* B2 RuAl (space group Pm-3m), at 6 GPa: GGA-PBE density of electronic states g(E) within roughly 0.2 eV on either side of the Fermi level 0.786 states/eV per atom, average Fermi velocity 5.584 10⁵ m/s
* zinc germanium dinitride (space group #166): GGA-PBE cell volume per atom 10 Å³ per atom [lab value: ZnGeN2 (Pna21): volume = 11.40 Å³/atom (diffraction)]
* TiSiC2 (space group #160): GGA-PBE (remark: without LO-TO splitting) highest-frequency Γ mode without LO–TO splitting 740 cm^-1
* ordered Hf0.5Ti0.5NiSn (space group #115): PET-OMAD-S (machine-learned potential) shear modulus (VRH average) 69.27 GPa, E_Hill 175.8 GPa, maximum zone-centre phonon frequency ω_max of the modelled cell 250.5 cm^-1, energy relative to the composition-weighted average of HfNiSn and TiNiSn in their F-43m forms 9.404 meV per atom, Poisson's ratio (Voigt–Reuss–Hill average) 0.269, longitudinal wave speed cL in a polycrystal 4.905 km s⁻¹
* hexagonal close-packed yttrium, +0.5% equibiaxial strain in (0001): GGA-PBEsol lattice parameter along the a axis 3.616 Å, cell length c 5.581 Å, mass per unit volume 4.673 g/cm^3, nearest-neighbor distance averaged over all atoms 3.485 Å, distance from yttrium to the closest atom in its first coordination shell 3.485 Å, maximum distance from Y to its first-shell neighbors 3.616 Å [lab value: unstrained Y (hcp, P63/mmc): density = 4.47 g/cm³ (293 K); unstrained Y (α, hcp, P63/mmc): a = 3.645, c = 5.731 Å (298 K)]
* LaAl2As2 (space group #164): GGA-PBEsol lowest optical phonon frequency at Γ (imaginary shown as negative) 101.9 cm^-1
* Ba3MgS4 (space group #221): GGA-PBEsol birefringence (ne − no) 0.000
* hcp elemental cadmium: GGA-PBEsol density of electronic states g(E) within roughly 0.2 eV on either side of the Fermi level 0.223 states/eV per atom
* LiBGeO4 (space group #82): LDA cell volume per atom 10 Å³ per atom [lab value: volume = 9.99 Å³/atom (diffraction)]
* wurtzite zinc monoxide (space group #186), +2.4% equibiaxial strain in (0001): rigid-ion Morse (force field) strain energy Es 6.748 meV per atom, half-trace of the in-plane stress tensor (compression negative) 3.534 GPa
* cubic diamond (carbon), -1% equibiaxial strain in (001): PET-OMAD-S+D3(BJ) (machine-learned potential) mean κ_lat (T = 300 K) 2291 W m⁻¹ K⁻¹, phonon thermal conductivity perpendicular to the c-axis at room temperature 2283 W m⁻¹ K⁻¹, c-axis component of the lattice thermal conductivity tensor at room temperature 2306 W m⁻¹ K⁻¹, average lattice thermal conductivity of the isotopically pure crystal at room temperature 3033 W m⁻¹ K⁻¹ [lab value: unstrained C (diamond, Fd-3m): thermal conductivity = 2000 W/(m K) (293 K), thermal conductivity = 2000 W/(m K) (type I), thermal conductivity = 2000 W/(m K)]
* ordered ScSb0.25P0.75 (space group #221): LAK (remark: doubtful: it includes the strain energy of another functional's geometry) energy relative to the composition-weighted average of ScSb and ScP in their Fm-3m forms 118.5 meV per atom
* BaAlGeH (space group #156), +2% equibiaxial strain in (0001): GGA-PBEsol elastic modulus C13 22.39 GPa, elastic modulus C33 56.19 GPa, elastic modulus C44 42.40 GPa, strain energy Es 6.593 meV per atom, half-trace of the in-plane stress tensor (compression negative) 2.529 GPa, Poisson's ratio (Voigt–Reuss–Hill average) 0.166
* layered alpha-lithium aluminium oxide: PET-MAD-S 1.6 (machine-learned potential) mean κ_lat (T = 300 K) 24.82 W m⁻¹ K⁻¹, phonon thermal conductivity perpendicular to the c-axis at room temperature 31.63 W m⁻¹ K⁻¹, c-axis component of the lattice thermal conductivity tensor at room temperature 11.21 W m⁻¹ K⁻¹, average lattice thermal conductivity of the isotopically pure crystal at room temperature 25.96 W m⁻¹ K⁻¹ [lab value: LiAlO2 (P41212): thermal conductivity = 13.5 W/(m K) (300 K, experimental value quoted from Ortiz et al.)]
* wurtzite zinc monosulfide, external pressure of 7.5 GPa: GGA-PBE electron effective mass 0.19 mₑ [lab value: ZnS (P63mc) at ambient pressure: electron mass = 0.28 m_e (experimental value quoted from Madelung's 1992 compilation)]
* AlIrAgCu (space group P3m1): GGA-PBEsol formation enthalpy -0.1 eV atom⁻¹